{"compound": "PdNi6AuIn4", "space_group": "#25", "system": "ε_biax = +0.8% in the (001) plane", "method": "SevenNet-0 (machine-learned potential)", "volume per atom [Å³/atom]": 17}
{"compound": "RbCa4AsO3", "space_group": "P-6m2", "system": "-0.8% uniaxial strain along [0001]", "method": "r²SCAN", "volume per atom [Å³/atom]": 24}
{"compound": "RbAg2FeO3", "space_group": "#62", "method": "PBE+U", "volume per atom [Å³/atom]": 16}
{"compound": "ScGaP2", "space_group": "#156", "system": "at 6 GPa", "method": "MACE-MPA-0 (machine-learned potential)", "volume per atom [Å³/atom]": 22}
{"compound": "In2Al3P2As3", "space_group": "#8", "system": "uniaxially strained by +1.6% along [001]", "method": "PBE", "volume per atom [Å³/atom]": 25}
{"compound": "Sr2Cu2SiGe", "space_group": "#25", "method": "PBEsol", "volume per atom [Å³/atom]": 22}
{"compound": "Zn4S3Se", "space_group": "#156", "system": "ε_biax = -1% in the (0001) plane", "method": "Stillinger-Weber (force field)", "volume per atom [Å³/atom]": 20}
{"compound": "Fe4TiMnO8", "space_group": "Imm2", "method": "PBE+U", "volume per atom [Å³/atom]": 12}
{"compound": "HfTi2VN4", "space_group": "#10", "method": "PET-OMat-S (machine-learned potential)", "volume per atom [Å³/atom]": 10}
{"compound": "InSb", "space_group": "#194", "method": "PBE", "volume per atom [Å³/atom]": 29, "measured": "InSb (F-43m): volume = 33.98 Å³/atom (diffraction)"}
{"compound": "Cs4Sb3Br3", "space_group": "#8", "method": "PBEsol", "volume per atom [Å³/atom]": 45}
{"compound": "Mg4SSeTe2", "space_group": "#156", "method": "PBEsol", "volume per atom [Å³/atom]": 29}
{"compound": "ReCoCuPb", "space_group": "#216", "method": "MACE-MPA-0 (machine-learned potential)", "volume per atom [Å³/atom]": 15}
{"compound": "Ti2CoAl3", "space_group": "#25", "method": "PBEsol", "volume per atom [Å³/atom]": 14}
{"compound": "LaPd3B", "space_group": "#221", "system": "at 8 GPa", "method": "LAK", "volume per atom [Å³/atom]": 17, "measured": "LaPd3B (Pm-3m) at ambient pressure: volume = 15.13 Å³/atom (diffraction)"}
{"compound": "MgZnSiO4", "space_group": "C2/m", "method": "CHGNet 0.3.0 (machine-learned potential)", "volume per atom [Å³/atom]": 11}
{"compound": "trigonal Se", "space_group": "P3221", "system": "-0.8% biaxial strain in the (10-10) plane", "method": "PBEsol+D3(BJ)", "volume per atom [Å³/atom]": 22, "measured": "unstrained Se (P3221): volume = 27.10 Å³/atom (diffraction)"}
{"compound": "In2GaAlO6", "space_group": "Cm", "system": "+1% biaxial strain in the (001) plane", "method": "PBE", "volume per atom [Å³/atom]": 12}
{"compound": "Hf3ZrS8", "space_group": "Amm2", "method": "SevenNet-0 (machine-learned potential)", "volume per atom [Å³/atom]": 20}
{"compound": "HInO2", "space_group": "#31", "system": "at 10 GPa", "method": "r²SCAN", "volume per atom [Å³/atom]": 9, "measured": "HInO2 (Pmn21) at ambient pressure: volume = 9.80 Å³/atom (diffraction)"}
{"compound": "TiSn3S5Se3", "space_group": "P3m1", "system": "+1.2% uniaxial strain along [1-100]", "method": "PET-OMAD-S+D3(BJ) (machine-learned potential)", "volume per atom [Å³/atom]": 21}
{"compound": "LiNbS3", "space_group": "#161", "method": "SevenNet-0+D3(BJ) (machine-learned potential)", "volume per atom [Å³/atom]": 19}
{"compound": "GeSi2O6", "space_group": "#21", "system": "at 3 GPa", "method": "PET-OMat-S (machine-learned potential)", "volume per atom [Å³/atom]": 15}
{"compound": "InGaAl2O6", "space_group": "#146", "system": "ε_biax = -0.8% in the (0001) plane", "method": "PBE", "volume per atom [Å³/atom]": 10}